compound  symmetry  system  method  remark  work function [eV]  experiment
cubic ruthenium aluminide (RuAl)  Pm-3m  (100)-oriented surface, outer planes as cut: Al/Ru/Al/Ru at depths of 0.0/1.5/3.0/4.5 Å  rev-vdW-DF2  not checked against measurements  3.4  -
orthorhombic platinum silicide (PtSi)  Pnma  (201)-oriented surface, outer planes as cut: Si/Pt/PtSi/PtSi at depths of 0.0/0.3/0.6/1.7 Å, axes: 5.7 × 3.6 × 6.0 Å  rev-vdW-DF2  not checked against measurements  5.1  PtSi (Pnma): work function = 5.4 eV (approximate mid-value of reported values)
orthorhombic dinickel silicide (Ni2Si)  Pnma  (012)-oriented surface, outer planes as cut: Ni/Ni/Ni/Ni at depths of 0.0/0.1/0.5/0.6 Å, axes: 5.0 × 3.7 × 7.0 Å  rev-vdW-DF2  not checked against measurements  4.9  Ni2Si (Pnma): work function = 4.9 eV
tetragonal zirconium trialuminide (ZrAl3)  I4/mmm  (101)-oriented surface, outer planes as cut: Al/Al/Al/Zr at depths of 0.0/0.5/1.0/1.5 Å, axes: 4.0 × 4.0 × 17.3 Å  rev-vdW-DF2  not checked against measurements  4.7  ZrAl3 (phase not stated): work function = 3.31 eV (1400 K, approximate)
TiSi2  Fddd  (101) surface, C54 structure, axes b < a < c, 17.8 Å slab, relaxed in the 1×1 cell, cut between atomic planes 1.03 Å apart, with Si outermost on both sides  r2SCAN meta-GGA  -  4.6  TiSi2 (Fddd): work function = 3.95 eV
cubic trimolybdenum silicide (Mo3Si)  Pm-3n  (111)-oriented surface, outer planes as cut: Mo3/Si/Mo3/Si at depths of 0.0/0.7/1.4/2.1 Å  rev-vdW-DF2  not checked against measurements  4.3  -
orthorhombic rhodium silicide (RhSi)  Pnma  (111)-oriented surface, outer planes as cut: Si/Rh/Rh/Si at depths of 0.0/0.8/1.1/1.9 Å, axes: 5.6 × 3.1 × 6.4 Å  r2SCAN+rVV10//rev-vdW-DF2  not checked against measurements; the surface reconstructs far from this termination  4.9  -
bare θ-TaN(0001), ending in Ta  -  -  r2SCAN+rVV10  the program warned about an electronic state; the slab's magnetism may be an artefact  5.2  -
C  Fd-3m  (110) surface, 18.9 Å slab, relaxed in the 1×1 cell, cut between atomic planes 1.26 Å apart  r2SCAN meta-GGA  -  5.4  C (diamond, Fd-3m): work function = 4.8 eV (natural diamond)
IrSi  Pnma  (111) surface, outer planes as cut: Si/Ir/Si2/Ir at depths of 0.0/0.2/0.3/0.5 Å, axes: 5.6 × 3.3 × 6.3 Å  r2SCAN+rVV10//rev-vdW-DF2  not checked against measurements  4.8  IrSi (Pnma): work function = 5.08 eV (photoemission in UHV)
VSi2  P6222  (20-21) surface, outer planes as cut: VSi2/Si/VSi/VSi2 at depths of 0.0/0.6/0.7/1.3 Å  RPBE//rev-vdW-DF2  not checked against measurements  4.0  VSi2 (P6222): work function = 3.2 eV (298 K)
tetragonal molybdenum disilicide (MoSi2)  I4/mmm  (112)-oriented surface, outer planes as cut: Si/Si/Mo/Si at depths of 0.0/0.7/1.3/2.0 Å, axes: 3.2 × 3.2 × 7.9 Å  optB88-vdW//rev-vdW-DF2  not checked against measurements  4.6  MoSi2 (I4/mmm): work function = 4.73 eV
nickel disilicide (NiSi2)  -  (132)-oriented surface, fluorite structure, unreconstructed, terrace ending in a whole Si-Ni-Si layer, vicinal to (111), third lowest-energy edge termination in PBEsol at midway chemical potentials, whose least coordinated atom is Ni with 4 neighbours, with 1 fewer Si atom per period than the crystal and its terraces would have  r2SCAN+rVV10 on rescaled PBEsol geometries  not checked against measurements  4.7  -
PdAl  P213  (110) surface, outer planes as cut: AlPd/Al/Al/AlPd at depths of 0.0/0.7/1.1/1.7 Å  rev-vdW-DF2  not checked against measurements  4.7  -
orthorhombic nickel monosilicide (NiSi)  Pnma  (001)-oriented surface, outer planes as cut: Si/Si/Ni/Ni at depths of 0.0/0.9/1.5/2.2 Å, axes: 5.2 × 3.4 × 5.6 Å  optB88-vdW//rev-vdW-DF2  not checked against measurements  5.0  NiSi (Pnma): work function = 4.82 eV
tetragonal niobium trialuminide (NbAl3)  I4/mmm  (211)-oriented surface, outer planes as cut: Al/Nb/Al/Al at depths of 0.0/0.4/0.8/1.3 Å, axes: 3.8 × 3.8 × 8.6 Å  optB88-vdW//rev-vdW-DF2  not checked against measurements  4.1  -